How well do first-principles methods describe C6H6ClN (Pnma)?

Volume. Experiment gives 10.21 Å³/atom (120 K, diffraction). Calculations give 9.74 Å³/atom with r2SCAN+rVV10.